First-principles data

crystal; symmetry; case; method; volume [Å³ per atom]; lab value
trigonal GeSb4Te7; -; ε_biax = +2% in the (0001) plane; rVV10; 33.7; -
tetragonal CaHfCd6; P4/mmm; under uniaxial strain of -1.6% in the [100] direction; PET-OMat-S (machine-learned potential); 23.0; -
orthorhombic W3ZrS6Se2; Imm2; -; rev-vdW-DF2; 19.7; -
trigonal ordered MgS0.5Se0.375Te0.125; P3m1; -; GGA-PBE; 25.7; -
rhombohedral KInS2; R-3m; ε_biax = +0.75% in the (0001) plane; MACE-MPA-0 (machine-learned potential); 24.8; unstrained KInS2 (C2/c): volume = 27.91 Å³/atom (diffraction)
BaCaTi2O6; P4mm; -; GGA-PBE; 13.0; -
FeNiP; Pm; +2% biaxial strain in the (010) plane; PET-OMat-S (machine-learned potential); 11.2; -
rhombohedral ordered Ga0.5Al0.5; R-3m; -; GGA-PBEsol; 16.7; -